First-principles data

We ran revPBE+D3 on Yb2Ni12P7 in P-6 and found that its spin moment of Ni is 0.00 μB.
We ran revPBE on LaRu4Sb12 in Im-3 and found that its bulk modulus is 90 GPa. When it is measured, the bulk modulus is 98 GPa (filled skutterudite).
When ReSi in P213 is calculated with revPBE, the lattice constant a is 4.811 Å. Experimentally, it has a = 4.775 Å (powder).
We ran r2SCAN+D3 on PbVO2(SeO3)F in Pbca and found that its energy of formation is -1.86 eV per atom.
We ran GGA-PBE on CdSc2S4 in Fd-3m and found that its volume is 22.6 Å³ per atom.
We ran optB88-vdW on CrSb2 (chromium diantimonide) in Pnnm and found that its volume is 23.2 Å³ per atom. In experiments on CrSb2 (Pnnm), the volume is 22.59 Å³/atom (diffraction).
We ran r2SCANh on vacancy-ordered double perovskite cesium tellurium bromide and found that its lattice constant a is 11.057 Å. When it is measured, a = 10.916 Å (single crystal, 293 K, single-crystal X-ray diffraction).
When otavite (cadmium carbonate) is calculated with revPBE, the elastic constant C33 is 86.9 GPa, the elastic constant C44 is 24.8 GPa and the elastic constant C66 is 35.7 GPa.
We ran LDA on Ni2MnIn in Fm-3m and found that its lattice constant a is 5.878 Å. When it is measured, a = 6.069 Å (L21, 298 K).
We ran B3LYP on hexagonal FeGe in P6/mmm and found that its energy of formation is 0.09 eV per atom.
When rock-salt europium sulfide is calculated with r2SCAN+D3, the bulk modulus is 57 GPa. Experiment gives it a bulk modulus of 61 GPa (cubic).
We ran r2SCAN0 on cubic perovskite potassium niobate and found that its elastic constant C33 is 463 GPa, its elastic constant C44 is 111 GPa and its elastic constant C66 is 111 GPa. When it is measured, the C44 is 90 GPa (cubic, high-temperature cubic phase).